Simulation summary

crystal	symmetry	system	functional	calculated smallest direct gap [eV]	experiment
LiZnN	F-43m	-0.8% biaxial strain in the (110) plane	HSE06@PBE	1.974	unstrained LiZnN (F-43m): band gap = 1.91 eV (at an unstated temperature)
rhombohedral Al2 Bi1 La1 O6	#155	-	r²SCAN+D3(BJ)-ATM	3.351	-
Al4As3Sb	Amm2	-	PBE0	2.223	-
orthorhombic Bi1 O6 Pb2 Ta1	#38	-	LDA	1.906	-